HSE06 predicts that YS2 (yttrium sulfide) [P2_1/c] has a calculated band gap of 1.13 eV.
r²SCAN+rVV10 gives Li8Pb3 [R-3m] a calculated band gap of 0.00 eV.
r2SCAN predicts that intermetallic Th3Ni3Sn4 [I-43d] has a calculated band gap of 0.00 eV.
HSE06 predicts that TlGdSe2 (thallium gadolinium selenide) [R-3m] has a calculated band gap of 1.88 eV.
HSE06 gives HfH2S [R3m] a calculated band gap of 1.03 eV.
HSE06 gives InSe3Si [R-3] a calculated band gap of 1.62 eV.
DD-RSH-CAM with spin-orbit coupling gives GaAl2N3 (gallium aluminum nitride) [Cmc2_1] a calculated band gap of 5.50 eV. In the lab, GaAl2N3 (alloy, P63mc) shows a band gap of 4.87 eV (film, optical transmittance and reflectance).
r²SCAN+rVV10 gives PbPr2Se4 (lead praseodymium selenide) [I-42d] (remark: 4f levels left out) a calculated band gap of 1.99 eV.
HSE06 predicts that B2MgO6Zr [R-3] has a calculated band gap of 6.07 eV.
HSE06 gives Cd3Se2S [Cc] a calculated band gap of 1.65 eV.
r²SCAN0 gives CaGa4O7 [C2/c] a calculated band gap of 5.69 eV.
HSE06 predicts that Cu2InAlSe4 [I-4] has a calculated band gap of 1.48 eV.